Calculated properties

| crystal | symmetry | system | functional | calculated smallest direct gap [eV] | observed |
|---|---|---|---|---|---|
| orthorhombic SnSi2Ge3 | Imm2, #44 | (010)-oriented surface, H-terminated 6.1 Å slab | GLLB-SC | 1.710 | - |
| monoclinic ordered Hf0.5Zr0.5S2 | C2/m, #12 | - | HSE06@PBE | 1.677 | - |
| monoclinic ordered WS0.25Se1.75 | Cm, #8 | ultrathin sheet, 2 ML | HSE06@PBE | 1.835 | - |
| tetradymite (Bi2Te2S) | R-3m, #166 | - | HSEsol | 0.651 | band gap 0.22 eV (polycrystal, from the Seebeck coefficient against temperature) |
| orthorhombic SnGeSi4 | Imm2, #44 | - | GGA-PBE | 0.327 | - |
| rhombohedral Bi2Te3 (dibismuth tritelluride) | R-3m, #166 | ultrathin sheet, 2 ML | HSEsol | 0.896 | bulk Bi2Te3 (R-3m): smallest direct gap 0.18 eV |
| orthorhombic NaBiS2 (sodium bismuth disulfide) | Fdd2, #43 | (100)-oriented surface, thickness t = 10.2 Å | r²SCAN | 1.224 | NaBiS2 (alloy, Fm-3m): band gap 1.4 eV (nanostructure, optical absorption) |
| monoclinic Cs2HfS3 | P2_1/m, #11 | - | GGA-PBEsol | 1.453 | - |